compound; space group; system; functional; aqueous decomposition free energy ΔG_pbx at 0 V and pH 14 [eV per atom]; atomic fraction lost to dissolution or gas evolution at pH 14 and 0 V (excluding O and H) [%]; volume ratio of oxygen-containing solid products to the parent phase at pH 14 and 0 V
NiSi2; Fm-3m; pH: 14; a Pourbaix diagram (r2SCAN, with tabulated energies of ions and oxides); 2.54; 67; 0.0